* Li2CN2 in I4/mmm, #139: PET-OMat-S (machine-learned potential) (remark: without LO-TO splitting) top optical phonon 2042 cm-1; vs observed: highest zone-centre phonon = 2035 cm⁻¹ (powder, diffuse-reflectance FTIR)
* TiTaW2 in P4/mmm: r²SCAN (remark: without LO-TO splitting) top optical phonon 268 cm-1
* L12 ScAl3: GGA-PBEsol (remark: without LO-TO splitting) top optical phonon 338 cm-1
* CaAl2Si2-type BaCd2As2: GGA-PBEsol (remark: without LO-TO splitting) top optical phonon 165 cm-1
* Li2O in Fm-3m, #225, +2.25% shear strain between [001] and [110]: GGA-PBEsol (remark: without LO-TO splitting) top optical phonon 539 cm-1; vs observed: unstrained Li2O (antifluorite, Fm-3m): highest zone-centre phonon = 520 cm⁻¹ (powder, Raman spectroscopy)
* TiAgCuRu in P4mm, #99: MACE-MPA-0 (machine-learned potential) (remark: without LO-TO splitting) top optical phonon 198 cm-1
* zinc-blende BN, at 12 GPa: GGA-PBEsol (remark: without LO-TO splitting) top optical phonon 1087 cm-1; vs observed: BN (zinc blende (cubic), F-43m) at ambient pressure: highest zone-centre phonon = 1056 cm⁻¹ (Raman scattering)
* vacancy-ordered double perovskite Cs2TeI6, +0.8% biaxial strain in the (001) plane: GGA-PBEsol (remark: without LO-TO splitting) top optical phonon 162 cm-1
* delafossite CuAlO2 in R-3m, #166: GGA-PBEsol (remark: without LO-TO splitting) top optical phonon 753 cm-1; vs observed: highest zone-centre phonon = 773 cm⁻¹ (delafossite 3R, powder, 300 K, Raman spectroscopy)
* hexagonal GeO2: PET-OMat-S (machine-learned potential) (remark: without LO-TO splitting) top optical phonon 886 cm-1; vs observed: highest zone-centre phonon = 960 cm⁻¹ (Raman)
* KF in Fm-3m, #225, at 10 GPa: AM05 (remark: without LO-TO splitting) top optical phonon 275 cm-1; vs observed: KF (Fm-3m) at ambient pressure: highest zone-centre phonon = 185.8 cm⁻¹
* LiPtAl2 in Fm-3m, #225: PET-OMAD-S (machine-learned potential) (remark: without LO-TO splitting) top optical phonon 418 cm-1
* beta-Sn, +2.4% biaxial strain in the (001) plane, other dimensions held: WC (remark: without LO-TO splitting) top optical phonon 120 cm-1; vs observed: unstrained Sn (β-Sn, I41/amd): highest zone-centre phonon = 132.5 cm⁻¹ (Γ5 mode, neutron scattering)
* rock-salt TaC in Fm-3m, at 7.5 GPa: GGA-PBEsol (remark: without LO-TO splitting) top optical phonon 588 cm-1
* L12 Ni3Ge, at 8 GPa: GGA-PBEsol (remark: without LO-TO splitting) top optical phonon 321 cm-1
* InGaAlP3 in P3m1: r2SCAN+D3(BJ) (remark: without LO-TO splitting) top optical phonon 448 cm-1